Q: What does LDA give for K$_2$Mg$_3$SiP$_4$ in C2?
A: The calculated width of the largest electronic gap close to E$_F$ is 1.110 eV and the calculated E$_{LUMO}$ − E$_{HOMO}$ is 1.110 eV.

In experiments on undoped MgGeO3 (Pbca), the optical gap is 5.68 eV (polycrystal, 295 K, diffuse reflectance).
Task: estimate the DD-r2SCANH result for Zn substituting for Mg (site 1 of 2) in clinopyroxene MgGeO3 in C2/c (1 in 8).
Answer: calculated width of the largest electronic gap close to E$_F$ 6.324 eV and calculated E$_{LUMO}$ − E$_{HOMO}$ 6.324 eV

Q: What does HSE give for CaZrTi2O7 in C2?
A: The calculated width of the largest electronic gap close to E$_F$ is 5.478 eV and the calculated E$_{LUMO}$ − E$_{HOMO}$ is 5.478 eV.

Task: estimate the r2SCAN-L result for an Au$_{Sn}$ center in RbSn$_2$Cl$_5$ in Fmmm (1 in 8).
Answer: calculated width of the largest electronic gap close to E$_F$ 2.537 eV and calculated E$_{LUMO}$ − E$_{HOMO}$ 0.166 eV

Task: estimate the PBE0 result for a Te$_{i}^{×}$ center in Cd$_3$Hg$_3$S$_5$Te in P3m1 (36-atom cell).
Answer: calculated width of the largest electronic gap close to E$_F$ 1.115 eV and calculated E$_{LUMO}$ − E$_{HOMO}$ 1.115 eV

In the lab, undoped ZnTiO3 (R-3) shows a band gap of 3.06 eV.
Task: estimate the r²SCAN result for a Rh$_{Ti}$ center in ilmenite-type zinc metatitanate in R$\bar{3}$ (1 in 8).
Answer: calculated width of the largest electronic gap close to E$_F$ 1.852 eV and calculated E$_{LUMO}$ − E$_{HOMO}$ 0.304 eV

Task: estimate the CAM-B3LYP result for a Ne$_{i}^{×}$ center in CaInVF$_6$ in P312 (27-atom cell) (remark: doubtful).
Answer: calculated width of the largest electronic gap close to E$_F$ 6.647 eV

Task: estimate the HSE result for a Va$_{Cd}^{×}$ center (site 4 of 4) in MgCd$_2$ZnO$_4$ in Cm (32-atom cell) (remark: doubtful).
Answer: calculated width of the largest electronic gap close to E$_F$ 0.681 eV

Q: What does r²SCAN give for In$_8$P$_6$AsSb in Amm2?
A: The calculated width of the largest electronic gap close to E$_F$ is 0.438 eV and the calculated E$_{LUMO}$ − E$_{HOMO}$ is 0.438 eV.

Task: estimate the B3PW91 result for AgCuAl$_2$S$_4$ in I$\bar{4}$2m.
Answer: calculated width of the largest electronic gap close to E$_F$ 2.946 eV and calculated E$_{LUMO}$ − E$_{HOMO}$ 2.946 eV

Q: What does HSE give for a Br$_{Cl}$ center (site 2 of 2) in KInCl$_3$ in R3 (8.33% Br)?
A: The calculated width of the largest electronic gap close to E$_F$ is 3.165 eV and the calculated E$_{LUMO}$ − E$_{HOMO}$ is 3.165 eV.

Experiment gives undoped SrTiO3 (perovskite, I4/mcm) a band gap of 3.26 eV (single crystal, 3 K, optical absorption).
Task: estimate the HSE result for a Ru$_{Ti}$ center in antiferrodistortive strontium titanium oxide (1 in 8) (remark: doubtful).
Answer: calculated width of the largest electronic gap close to E$_F$ 1.292 eV

Task: estimate the r2SCAN0 result for wolframite indium niobate.
Answer: calculated width of the largest electronic gap close to E$_F$ 5.934 eV and calculated E$_{LUMO}$ − E$_{HOMO}$ 5.934 eV

Q: What does HSE give for potassium tetrafluoropalladate(II) in P4/mmm (remark: doubtful)?
A: The calculated width of the largest electronic gap close to E$_F$ is 3.521 eV.

Task: estimate the HSE result for Bi substituting for S in KLiS in P63/mmc (1 in 8).
Answer: calculated width of the largest electronic gap close to E$_F$ 1.498 eV, calculated E$_{LUMO}$ − E$_{HOMO}$ 0.000 eV, net spin magnetic moment per cell 1 μ_B and highest spin moment of any atom 0.375 μ_B

Task: estimate the r2SCANh result for a neutral Te vacancy in NaAu3HfTe4 in P-43m (36-atom cell).
Answer: calculated width of the largest electronic gap close to E$_F$ 1.052 eV and calculated E$_{LUMO}$ − E$_{HOMO}$ 1.052 eV

Task: estimate the optB86b-vdW result for a Te$_{P}$ center (site 5 of 5) in Ga$_5$AlP$_5$As in P1 (1 in 10).
Answer: calculated width of the largest electronic gap close to E$_F$ 0.217 eV and calculated E$_{LUMO}$ − E$_{HOMO}$ 0.000 eV

Q: What does r2SCAN+SOC give for Ba$_2$ZnSe$_3$ in Pnma?
A: The calculated width of the largest electronic gap close to E$_F$ is 2.085 eV and the calculated E$_{LUMO}$ − E$_{HOMO}$ is 2.085 eV.

Q: What does r2SCAN+rVV10 give for a Va$_{As}^{×}$ center in K$_2$Sc$_2$As$_2$O in I4/mmm (35-atom cell)?
A: The calculated width of the largest electronic gap close to E$_F$ is 0.490 eV and the calculated E$_{LUMO}$ − E$_{HOMO}$ is 0.000 eV.

In experiments on undoped As2Te3 (monoclinic, C2/m), the band gap is 1.0 eV (0 K).
Task: estimate the GW (G0W0 from r2SCAN) result for a Ga$_{As}$ center (6-fold site) in alpha-arsenic(III) telluride in C2/m (1 in 12).
Answer: calculated width of the largest electronic gap close to E$_F$ 0.499 eV and calculated E$_{LUMO}$ − E$_{HOMO}$ 0.499 eV

Q: What does HSEsol give for La$_2$NiPtO$_6$ in C2/m (remark: not the ground state)?
A: The calculated width of the largest electronic gap close to E$_F$ is 3.289 eV, the calculated E$_{LUMO}$ − E$_{HOMO}$ is 3.289 eV and the highest spin moment of any atom is 1.715 μ_B.

Q: What does TPSS give for a Va$_{P}^{×}$ center in Al$_5$NP$_4$ in I$\bar{4}$ (30-atom cell)?
A: The calculated width of the largest electronic gap close to E$_F$ is 0.811 eV and the calculated E$_{LUMO}$ − E$_{HOMO}$ is 0.206 eV.

Task: estimate the vdW-DF-cx result for a Ti$_{Bi}$ center in Bi$_2$Si$_3$O$_9$ in P6$_3$/m (1 in 4) (remark: doubtful).
Answer: calculated width of the largest electronic gap close to E$_F$ 2.734 eV

Q: What does HSE give for Cs substituting for Rb in RbCdZrF7 in Cmcm (1 in 4)?
A: The calculated width of the largest electronic gap close to E$_F$ is 7.421 eV and the calculated E$_{LUMO}$ − E$_{HOMO}$ is 7.421 eV.